DFT results

AuBa2O2I (No. 166)
functional: LDA
calculated E_g^dir: 2.249 eV

In4Sb2Se9 (No. 8), on the lattice of Bi4Sb2Se9
functional: r2SCAN+D3(BJ)
calculated E_g^dir: 0.776 eV

AlZn3ScO6 (No. 160)
functional: HSE06
calculated E_g^dir: 3.850 eV

NaAg3SnTe4 (P-43m)
functional: HSE06
calculated E_g^dir: 0.408 eV

Hf2SrBaO6 (No. 225)
functional: DD-PBE0
calculated E_g^dir: 5.825 eV

TiMg8Si3S16 (No. 6)
functional: HSE06
calculated E_g^dir: 3.306 eV

C6H14F2N2O10Sn2 (No. 2)
functional: HSE06
calculated E_g^dir: 4.049 eV

silver arsenate (No. 218), at 8 GPa
functional: HSE06
remark: doubtful
calculated E_g^dir: 1.257 eV
lab value: Ag3AsO4 (P-43n) at ambient pressure: band gap = 1.55 eV (powder, diffuse reflectance)

C16H14IN3Se2 (No. 1)
functional: HSE06+D3(BJ)
calculated E_g^dir: 3.618 eV

Sn2MgO3 (Pmn21)
functional: PBEsol
calculated E_g^dir: 1.179 eV

C2H6N10S2 (P-1), +1% biaxial strain in the (001) plane
functional: PBE0-1/3
calculated E_g^dir: 4.805 eV

rock-salt yttrium nitride, +1.6% biaxial strain in the (110) plane
functional: HSE06
calculated E_g^dir: 1.535 eV
strain energy per atom: 8.656 meV/atom
mean in-plane normal stress in the tension-positive convention: 5.987 GPa
lab value: unstrained YN (Fm-3m): smallest direct gap = 1.45 eV (powder, optical absorption edge)

Mo3Se4Te2 (No. 156), at 3 GPa
functional: r2SCAN+D3(BJ)
calculated E_g^dir: 0.829 eV

Bi2Rb3Cs3 (No. 156), +1.6% biaxial strain in the (0001) plane, other dimensions held
functional: HSE06
calculated E_g^dir: 0.401 eV
strain energy per atom: 2.076 meV/atom
mean in-plane normal stress in the tension-positive convention: 0.364 GPa

IBr3 (P-1)
functional: HLE17
calculated E_g^dir: 1.622 eV

SnCd4S3Se2 (R3m)
functional: HSE06
calculated E_g^dir: 1.478 eV

Ga2SSe2 (No. 12), on the lattice of Sc2SSe2
functional: CAM-B3LYP
calculated E_g^dir: 3.606 eV

copper germanium selenide (No. 9), +2.4% shear strain between [100] and [010]
functional: r2SCAN0
remark: doubtful
calculated E_g^dir: 1.231 eV
lab value: unstrained Cu2GeSe3 (Cc): band gap = 0.81 eV (300 K, optical absorption edge)

Pb2Li4S5O (No. 8)
functional: RS-DDH+SOC
calculated E_g^dir: 1.536 eV

Te2Se (No. 186), -1.5% uniaxial strain along [0001]
functional: revM11
calculated E_g^dir: 4.294 eV

Ge3As2Sb (No. 12), +1.5% biaxial strain in the (001) plane
functional: r2SCAN+D3(BJ)
calculated E_g^dir: 0.251 eV

andalusite (Al2SiO5), at 16 GPa
functional: GW (G₀W₀@HSE06)
calculated E_g^dir: 8.556 eV
median energy of optical excitations: 17.50 eV
lab value: Al2SiO5 (andalusite, Pnnm) at ambient pressure: band gap = 9.2 eV (300 K, normal-incidence specular reflectance)

MoW3O12 (No. 107), +1.2% uniaxial strain along [100]
functional: evGW0@r2SCAN
calculated E_g^dir: 1.159 eV
median energy of optical excitations: 5.330 eV

Hf4Se2TeS5 (No. 8)
functional: evGW0@r2SCAN
calculated E_g^dir: 1.334 eV